Compound	Space group	Case	Functional	Remark	Result	expt.
B2 cesium chloride	-	neutral interstitial Cl (Cl_i), 32-atom cell	HSE06@PBE	-	calculated largest energy gap near the Fermi level 3.582 eV; calculated energy gap between occupied and unoccupied states 1.815 eV; net μ_spin per cell 1 μB; maximum local spin moment 0.228 μB	undoped CsCl (Pm-3m): band gap 8.3 eV
ordered W0.5Mo0.5S2	R3m, no. 160	neutral S-on-W antisite defect (S_W), 24-atom cell	PBE+D3(BJ)	doubtful	net μ_spin per cell 0.375 μB; maximum local spin moment 0.053 μB	-
YSc2In2N5	C2/m, no. 12	(1 0 0) face, 9.4 Å film	SevenNet-l3i5+D3(BJ) (machine-learned potential)	-	specific surface energy 2.12 J/m²	-
ordered GeS0.5Te0.5	Cm, no. 8	(0 1 0) face, 8.0 Å film	TPSS	doubtful: it includes the strain energy of another functional's geometry	specific surface energy 0.17 J/m²	-
Y4AgHg2In	R-3m, no. 166	-	PBEsol	-	density of states within about 0.2 eV of the Fermi energy 1.042 states/eV per atom	-
Zr3Se2S4	P-1	sheet, 2 layers	r2SCAN+D3(BJ)	-	calculated min. direct gap 1.622 eV	-
ordered Hf0.5Zr0.5Se2	P-3m1, no. 164	neutral vacancy on the Zr sublattice (V_Zr), 36-atom cell, from the pure elements	r2SCAN	doubtful: it includes the strain energy of another functional's geometry	E_form 8.05 eV	-
ordered WS1.5Se0.5	Pmn21, no. 31	-	PET-OMat-S+D3(BJ) (machine-learned potential)	-	volume per atom 18.2 Å3/atom	-
Cu3Al	P21/m, no. 11	Al-site Zn (Zn_Al), 25% Zn	r2SCAN+D4	-	density of states within about 0.4 eV of the Fermi energy 0.259 states/eV per atom	-
indium oxide	Pbcn, no. 60	(1 0 0) face, 8.0 Å film	PBEsol	-	specific surface energy 1.13 J/m²	-
W2MoSi6	C2/m	(100) surface, 11.8 Å film	LDA	-	density of states within about 0.2 eV of the Fermi energy 0.330 states/eV per atom	-
InGaAsSb	P3m1	(11-20) surface, 8.6 Å film	PBEsol	-	electron affinity χ 3.91 eV	-
ordered Ba0.5Sr0.5HfO3	P4/mmm, no. 123	-	HSE06	-	calculated band gap Eg 5.25 eV	-
Ca3NAs	Pm-3m	-	PBEsol	-	volume per atom 21.0 Å3/atom	Ca3NAs (Pnma): volume 21.54 Å³/atom (diffraction)
zinc blende ZnS	-	-	Stillinger-Weber (force field)	-	shear modulus (VRH average) 21.83 GPa; aggregate Young's modulus Y (VRH) 59.96 GPa; elastic constant C11 104.5 GPa; elastic constant C12 66.14 GPa; elastic constant C44 23.80 GPa; polycrystalline Poisson's ratio ν (Hill average) 0.373	shear modulus 31.5 GPa (295 K, Voigt-Reuss-Hill average of measured elastic constants), Young's modulus 75 GPa (zincblende), C11 104.62 GPa (β, single crystal), C12 65.3 GPa (zincblende, 300 K), C44 46.13 GPa (sphalerite, 298 K), Poisson's ratio 0.29 (sphalerite, CVD material)
PdZnAl4	I422	-	PBE	-	cell length a 6.237 Å; c-axis length 5.021 Å; theoretical density 4.756 g/cm3; average distance from each atom to its closest neighbor 2.622 Å; shortest interatomic distance d_min 2.510 Å	-